DFT results

Calculations on Sr₂InAg₄Ga₃ (P-4m2) with SCAN yield a density of states within about 0.2 eV of the Fermi level of 0.430 states/eV per atom. With PET-OMat-S (machine-learned potential), we obtain for HfTaW₂C₄ (C2/m) a lowest optical phonon at the zone centre (negative if imaginary) of 70.44 cm⁻¹. With PET-OMat-S (machine-learned potential), we obtain for Hf₂ReCo₃ (P6₃/mmc) a bulk modulus of 201 GPa. Calculations on Ti₆Ge₂Pt (P-62m) with r²SCAN yield a density of states within about 0.2 eV of the Fermi level of 0.886 states/eV per atom, a shear modulus (Hill average) of 67.19 GPa, a Young's modulus (Hill average) of 174.6 GPa, an elastic constant C11 of 244.1 GPa, an elastic constant C12 of 99.19 GPa and an elastic constant C13 of 118.2 GPa. With DD-RSH-CAM, we obtain for Cs₄Au₂PBi (Amm2) (at the lattice parameters of Cs₄Ag₂PBi) a computed smallest direct gap of 1.704 eV and a median energy of the optical transitions of 3.808 eV. With HSEsol+SOC, we obtain for Ca₂PdAu₃In₂ (P3m1) a volume of 21.1 Å³/atom. Calculations on MgZn3Te4 (P-43m) with r²SCAN+SOC yield a computed band gap of 1.62 eV. When MgZn3Te4 (alloy, F-43m) is measured, the band gap is 2.4 eV (UV-vis-NIR transmittance). With rVV10, we obtain for C₄F₆ (R-3m) (P = 4.5 GPa) (remark: doubtful) a mean electron mass of 3.20 m_e. Calculations on Zr₃AlC (Pm-3m) with LAK (remark: doubtful: it includes the strain energy of another functional's geometry) yield an energy of formation of -0.59 eV/atom. Calculations on BaMoO₄ (I4₁/a) (P = 16 GPa) with DSH yield a computed band gap of 6.65 eV. When BaMoO4 (scheelite, I41/a) at ambient pressure is measured, the optical gap is 4.47 eV (powder, ball-milled 30 min at 850 rpm, crystallite size 27 nm, UV-Vis absorption). Calculations on cinnabar (HgS) (P3221) with HSEsol yield a computed smallest direct gap of 2.231 eV. Experiment gives it a band gap of 2.0 eV (hexagonal, 300 K). Calculations on CdZn₅Se₄Te₂ (P31m) with GGA-PBEsol yield an energy of formation of -0.55 eV/atom. Calculations on C2CuN2Se2 (C2/m) (at 2 GPa) with HSE06+D3(BJ) (remark: doubtful) yield a largest spin moment on one atom of 0.381 μB. With BLYP, we obtain for CdSn₅Te₆ (C2/m) (biaxially strained by +2% in the (001) plane) a volume of 36.2 Å³/atom. Calculations on BaCuZn₂ (Cmcm) (uniaxially strained by +1.5% along [100]) with TM yield a computed band gap of 0.00 eV. Calculations on HgSb₂SeSCl₂ (Cm) (biaxially strained by +2% in the (100) plane) with DD-RSH-CAM (remark: doubtful: the step to a band edge, which was taken from another method's bands, may not hold here) yield a computed band gap of 1.90 eV. With r²SCAN, we obtain for BaCo₃Ni₂ (P6/mmm) a density of states within about 0.2 eV of the Fermi level of 0.931 states/eV per atom, a spin polarisation near the Fermi level of -73.71 %, an elastic constant C11 of 24.45 GPa, an elastic constant C12 of 113.6 GPa, an elastic constant C13 of 104.7 GPa and an elastic constant C33 of 170.8 GPa. Calculations on C₁₂H₉NOS₂ (P2₁/c) (P = 1 GPa) with LDA yield a hole mass (harmonic mean over directions) of 1.745 m_e. With TM, we obtain for Nb₂Ni (Fmmm) an energy of formation of -0.09 eV/atom. Calculations on Ag₉InSn₂ (P-6m2) with PET-OMat-S (machine-learned potential) yield a bulk modulus of 71 GPa. With r²SCAN, we obtain for famatinite-type Cu₃SbSe₄ (+2% [001] uniaxial strain, lateral dimensions fixed) a density of states within about 0.2 eV of the Fermi level of 0.276 states/eV per atom, an energy relative to the unstrained cell of 2.176 meV/atom and a uniaxial stress, positive in tension of 1.630 GPa. With GGA-PBEsol, we obtain for KSmSe2 (R-3m) (+1% uniaxial strain along [11-20]) a volume of 29.7 Å³/atom. With r²SCAN, we obtain for Mg2Cu4SiGeS6Se2 (Cm) (at 5 GPa) a hole mass (harmonic mean over directions) of 0.612 m_e. With SevenNet-l3i5 (machine-learned potential), we obtain for Hf₂Mo (C2/m) (remark: doubtful: it relaxed to a cell whose proportions differ from the given one's by over 8%) a lowest optical phonon at the zone centre (negative if imaginary) of 80.97 cm⁻¹.